With PET-MAD-S 1.6 (machine-learned potential), we obtain for indium gallium aluminum antimonide (InGaAl₃Sb₅) in Imm2 a shear modulus (Hill average) of 25.01 GPa, a Young's modulus (Hill average) of 64.05 GPa, a Poisson's ratio (Hill average) of 0.281, a Vickers hardness (empirical estimate) of 3.776 GPa, a longitudinal speed of sound in a polycrystal of 4.147 km/s and a transverse speed of sound in a polycrystal of 2.290 km/s. Calculations on HfCu4ZnAl2 in P4/mmm with MACE-MPA-0 (machine-learned potential) yield a bulk modulus of 130 GPa. With DFT-PBEsol, we obtain for Si₂CN₄ in Aea2 (+2.4% uniaxial strain along [100]) (remark: without LO-TO splitting) a top optical phonon of 2306 cm⁻¹. Calculations on Ta4NiCo in I422 with optB88-vdW yield a density of states within about 0.2 eV of the Fermi level of 0.957 states/eV per atom. Calculations on ordered Sn₀.₂₅Si₀.₇₅ in Cm (+3% biaxial strain in the (001) plane) with GFN1-xTB (tight binding) yield a volume of 24.9 Å³ per atom. Calculations on Mg₅SSeTe₃ in R3m (+0.8% uniaxial strain along [0001]) with DFT (r2SCAN) yield a volume of 29.9 Å³ per atom. With hybrid DFT (HSE06), we obtain for ordered MgSe₀.₅Te₀.₅ in I4̄2d (-1.2% biaxial strain in the (001) plane) a computed smallest direct gap of 3.282 eV. Calculations on MgHg₃S₃Te in Pmn2₁ with MACE-MPA-0 (machine-learned potential) yield a volume of 28.5 Å³ per atom. Calculations on Cs2NaFeCl6 double perovskite in Fm-3m (+0.75% shear strain between [001] and [110]) with DFT-PBEsol yield a lowest optical phonon at the zone centre (negative if imaginary) of 45.76 cm⁻¹. With r2SCAN+rVV10, we obtain for scheelite-type CaMoO₄ an energy of formation of -2.80 eV per atom. As measured, it has a formation enthalpy of -1546 kJ/mol, or -2.671 eV/atom (298 K, Kubaschewski's thermochemical tables). With hybrid DFT (HSE06), we obtain for rock-salt ZrC in Fm-3m (-3% biaxial strain in the (110) plane) a density of states within about 0.2 eV of the Fermi level of 0.107 states/eV per atom, an energy relative to the unstrained cell of 41.18 meV/atom and a mean in-plane stress, positive in tension of -17.67 GPa. With HISS, we obtain for Pb4ZnSe2Te3 in R3m a mean electron mass of 0.21 electron masses. With MACE-MPA-0+D3(BJ) (machine-learned potential), we obtain for ordered Si₀.₅Ge₀.₅O₂ in Pnc2 an energy of mixing from GeO2 and SiO2 in the Pbcn structure of 12.25 meV/atom. Calculations on intermetallic HfTi₂Al₄ in I4/mmm with DFT (r2SCAN) yield a resistivity at 300 K of 29.8 μΩ cm. With DFT (r2SCAN), we obtain for MgLa2 in Cmcm (+1% biaxial strain in the (001) plane, other dimensions held) a density of states within about 0.2 eV of the Fermi level of 1.119 states/eV per atom, an energy relative to the unstrained cell of 1.342 meV/atom and a mean in-plane stress, positive in tension of 0.660 GPa. Calculations on Sr2CuZnO4 in P4/mmm (+1% biaxial strain in the (001) plane) with hybrid DFT (HSE06) yield a computed band gap of 0.00 eV. Calculations on scandium silicide (Sc₂Si) in P6̄2m with DFT (r2SCAN) yield a density of 3.232 g/cm³, a mean distance to the nearest neighbour of 2.805 Å, a lattice constant a of 7.338 Å, a lattice constant c of 3.899 Å and a mean distance from the Sc site to its first shell of neighbours of 3.002 Å. Calculations on V₄Si₃GeS₄ in I4̄2m with PBEsol+DMFT yield a largest lasting moment of a d shell in the paramagnet of 0.398 μB, a largest instantaneous moment of a d shell of 1.849 μB and a mass enhancement of the quasiparticles of 1.476. With rSCAN, we obtain for lead mercury beryllium telluride (PbHgBe₂Te₄) in P3m1 a density of states within about 0.2 eV of the Fermi level of 0.226 states/eV per atom. Calculations on La₂AsTe in R3m with SevenNet-0 (machine-learned potential) yield an elastic constant C44 of 27.83 GPa, a Poisson's ratio (Hill average) of 0.316, a longitudinal speed of sound in a polycrystal of 3.575 km/s, a transverse speed of sound in a polycrystal of 1.853 km/s and an elastic Debye temperature of 193.5 K. With hybrid DFT (HSE06), we obtain for copper oxide (Cu₂O) in Pn3̄m a lowest optical phonon at the zone centre (negative if imaginary) of 91.30 cm⁻¹. Calculations on BaSiN2 in I-42d (+2.4% biaxial strain in the (110) plane) with PET-OMat-S (machine-learned potential) (remark: without LO-TO splitting) yield a top optical phonon of 920 cm⁻¹. Calculations on alpha-Ti in P6₃/mmc (+1% uniaxial strain along [0001]) with HISS yield a density of states within about 0.2 eV of the Fermi level of 0.519 states/eV per atom and a mean Fermi velocity of 4.495 10⁵ m/s. Calculations on Ga₇As₄Sb₃ in R3m with HISS yield a volume of 24.9 Å³ per atom.